Task: estimate the PET-MAD-S 1.6 (machine-learned potential) result for AlIn<sub>3</sub>N<sub>4</sub> [P3m1].
Answer: formation energy -0.4 eV per atom

Task: estimate the PBE+D3(BJ) result for CuPt-ordered Ga<sub>2</sub>PAs.
Answer: formation energy -0.3 eV per atom

Task: estimate the DFT (PBE) result for AlGa<sub>7</sub>N<sub>8</sub> [P3m1] (remark: doubtful: it includes the strain energy of another functional's geometry).
Answer: formation energy -0.7 eV per atom

Task: estimate the PW91 result for AgCu<sub>2</sub>Sn [Pmmn] (remark: doubtful: it includes the strain energy of another functional's geometry).
Answer: formation energy 0.1 eV per atom

Task: estimate the AM05 result for PbGeO<sub>4</sub> [Pmn2<sub>1</sub>].
Answer: formation energy -1.1 eV per atom

Task: estimate the DFT (r2SCAN) result for B2 RuAl [Pm-3m].
Answer: formation energy -0.7 eV per atom
In experiments on it, the formation enthalpy is -124 kJ/mol (give or take 0.017, by direct synthesis calorimetry).

Q: What does PBE+D3 give for Ga<sub>8</sub>Al<sub>2</sub>AsP<sub>3</sub>Sb<sub>6</sub> [P1] (remark: doubtful: it includes the strain energy of another functional's geometry)?
A: The formation energy is -0.3 eV per atom.

Task: estimate the DFT (PBE) result for CuO [P42/mmc].
Answer: formation energy -0.5 eV per atom
In the lab, CuO (tenorite, C2/c) shows a formation enthalpy of -165.3 kJ/mol (298 K).

Task: estimate the SCAN result for cinnabar (HgS) [P3<sub>2</sub>21] (remark: doubtful: it includes the strain energy of another functional's geometry).
Answer: formation energy -0.2 eV per atom
Experiment gives it a formation enthalpy of -13.9 kcal/mol (cinnabar (red)).

Task: estimate the DFT-LDA result for Al<sub>2</sub>CS [R3m] (remark: doubtful: it includes the strain energy of another functional's geometry).
Answer: formation energy -0.5 eV per atom

Q: What does DFT (PBEsol) give for a 2D slab of YOI [P4/nmm] (layer number N = 1) (remark: doubtful: it includes the strain energy of another functional's geometry)?
A: The formation energy is -2.9 eV per atom.

Task: estimate the SevenNet-0 (machine-learned potential) result for Sr<sub>5</sub>P<sub>3</sub>O<sub>12</sub> [P-1].
Answer: formation energy -2.3 eV per atom

Q: What does PET-OMAD-S+D3(BJ) (machine-learned potential) give for a 2D slab of BiSbTe<sub>3</sub> [R3m] (layer number N = 1)?
A: The formation energy is 0.0 eV per atom.

Task: estimate the PET-MAD-S 1.6 (machine-learned potential) result for In<sub>2</sub>GaB<sub>3</sub>N<sub>3</sub>P<sub>3</sub> [P31m].
Answer: formation energy -0.3 eV per atom

Q: What does DFT (PBEsol) give for LaPd<sub>5</sub> [P6/mmm]?
A: The formation energy is -0.5 eV per atom.

Task: estimate the PBE+D3(BJ) result for Mo<sub>4</sub>S<sub>3</sub>Se<sub>2</sub>Te<sub>3</sub> [Cm].
Answer: formation energy -0.6 eV per atom

Q: What does DFT (PBE) give for SnHf<sub>3</sub>O<sub>8</sub> [Immm] (remark: doubtful: it includes the strain energy of another functional's geometry)?
A: The formation energy is -3.0 eV per atom.

Task: estimate the DFT (PBEsol) result for SrZrO<sub>3</sub> [Imma].
Answer: formation energy -3.4 eV per atom
In the lab, SrZrO3 (Pnma) shows a formation enthalpy of -422.6 kcal/mol (298 K).

Task: estimate the SevenNet-l3i5 (machine-learned potential) result for a 2D slab of BiSb<sub>3</sub>S<sub>3</sub>Te<sub>3</sub> [Cm] (layer number N = 1) (remark: doubtful: it includes the strain energy of another functional's geometry).
Answer: formation energy -0.2 eV per atom

Task: estimate the PET-OMat-S+D3(BJ) (machine-learned potential) result for Sb<sub>4</sub>SeS<sub>3</sub>Te<sub>2</sub> [Pm].
Answer: formation energy -0.3 eV per atom

Q: What does DFT (PBE) give for quartz (SiO<sub>2</sub>) [P3<sub>2</sub>21]?
A: The formation energy is -2.8 eV per atom.
In the lab, SiO2 (P3221) shows a formation enthalpy of -910.6 kJ/mol (298.15 K, CODATA key value).

Task: estimate the DFT-LDA result for Al<sub>3</sub>P<sub>2</sub>As [Imm2].
Answer: formation energy -0.6 eV per atom

Q: What does DFT-LDA give for PdNiAuAg [Cm] (remark: doubtful: it includes the strain energy of another functional's geometry)?
A: The formation energy is 0.1 eV per atom.

Q: What does DFT (PBE) give for Sc<sub>2</sub>GaN<sub>3</sub> [Immm] (remark: doubtful: it includes the strain energy of another functional's geometry)?
A: The formation energy is -1.2 eV per atom.

Task: estimate the DFT (PBE) result for In<sub>3</sub>Al<sub>2</sub>As<sub>2</sub>P<sub>3</sub> [Cm].
Answer: formation energy -0.4 eV per atom

Task: estimate the PET-OMat-S (machine-learned potential) result for Cu<sub>3</sub>Zn<sub>2</sub> [Immm].
Answer: formation energy -0.1 eV per atom

Q: What does LAK give for VTaO<sub>4</sub> [I4<sub>1</sub>md] (remark: doubtful: it includes the strain energy of another functional's geometry)?
A: The formation energy is -3.1 eV per atom.

Q: What does PET-OMAD-S (machine-learned potential) give for Sc3In3AlGaN8 [Cm]?
A: The formation energy is -0.9 eV per atom.

Task: estimate the DFT (PBE) result for Al<sub>8</sub>As<sub>3</sub>PSb<sub>4</sub> [I-4m2].
Answer: formation energy -0.3 eV per atom

Task: estimate the DFT-LDA result for Pt<sub>2</sub>NiCu<sub>9</sub> [P4/mmm].
Answer: formation energy -0.1 eV per atom

Q: What does DFT (PBEsol) give for CdZnGeO4 [Imma]?
A: The formation energy is -1.5 eV per atom.

Task: estimate the DFT-LDA result for Ge<sub>3</sub>Si<sub>5</sub> [Pm].
Answer: formation energy 0.0 eV per atom